NaZnSiO₃(OH) in No. 19 was studied in DFT-r2SCAN, where its volume equals 12 A^3/atom.

MoOBr2 in P42/mcm was studied in r²SCAN+U+rVV10, where its volume equals 23 A^3/atom.

V₂GeN in No. 194 was studied in DFT-r2SCAN, where its volume equals 12 A^3/atom.

BaCuTiTe₃ in No. 63 was studied in DFT-r2SCAN, where its volume equals 29 A^3/atom.

NbSe (niobium monoselenide) in No. 26 was studied in r²SCAN+rVV10, where its volume equals 20 A^3/atom.

Within DFT-r2SCAN, wurtzite lanthanum nitride is found to have a volume of 22 A^3/atom. When LaN (Fm-3m) is measured, the volume is 18.62 Å³/atom (diffraction).

YCrNbO₇ in No. 2 was studied in r²SCAN+rVV10, where its volume equals 13 A^3/atom.

Within r²SCAN+rVV10, Au2SnO4 in P2/m is found to have a volume of 17 A^3/atom.